Calculated properties

CuGeO$_{2}$ (No. 129), under 7.5 GPa
functional: PBE
mean atomic volume: 13.4 Å³ per atom

delta-Pd$_{2}$Al$_{3}$ (No. 164)
functional: MACE-MPA-0 (machine-learned potential)
mean atomic volume: 16.2 Å³ per atom

trimolybdenum phosphide (No. 121)
functional: MACE-MPA-0 (machine-learned potential)
mean atomic volume: 14.3 Å³ per atom
expt.: volume 14.46 Å³/atom (173 K, diffraction)

AlInB$_{2}$Sb$_{4}$ (No. 115), (110) plane strained biaxially by +2%
functional: PBE
mean atomic volume: 25.7 Å³ per atom

rocksalt rubidium chloride
functional: PBE
mean atomic volume: 37.8 Å³ per atom
expt.: volume 35.63 Å³/atom (diffraction)

ordered Cd$_{0.5}$Zn$_{0.5}$O (No. 8), (001) plane strained biaxially by +2%
functional: PET-MAD-S 1.6 (machine-learned potential)
mean atomic volume: 13.9 Å³ per atom

ordered Ti$_{0.5}$Hf$_{0.5}$O$_{2}$ (No. 216)
functional: LDA
mean atomic volume: 26.3 Å³ per atom

ordered SnS$_{1.5}$Se$_{0.5}$ (No. 8), Cm ordering, 42% unlike pairs
functional: LDA
mean atomic volume: 22.3 Å³ per atom